DFT results

Cu$_5$AuSn$_2$ (space group Amm2, #38), (010) biaxial strain, ε = +1%
functional: PET-OMAD-S (machine-learned potential)
average volume per atom: 15 A^3/atom

orthorhombic indium monosulfide (space group Pnnm, #58)
functional: DFT-LDA
average volume per atom: 22 A^3/atom
measured: volume 23.29 Å³/atom (diffraction)

HfO6RuSr2 (space group I4/m, #87)
functional: SCAN
average volume per atom: 13 A^3/atom

O6RuSnSr2 (space group Fm-3m, #225)
functional: DFT (PBE)
average volume per atom: 13 A^3/atom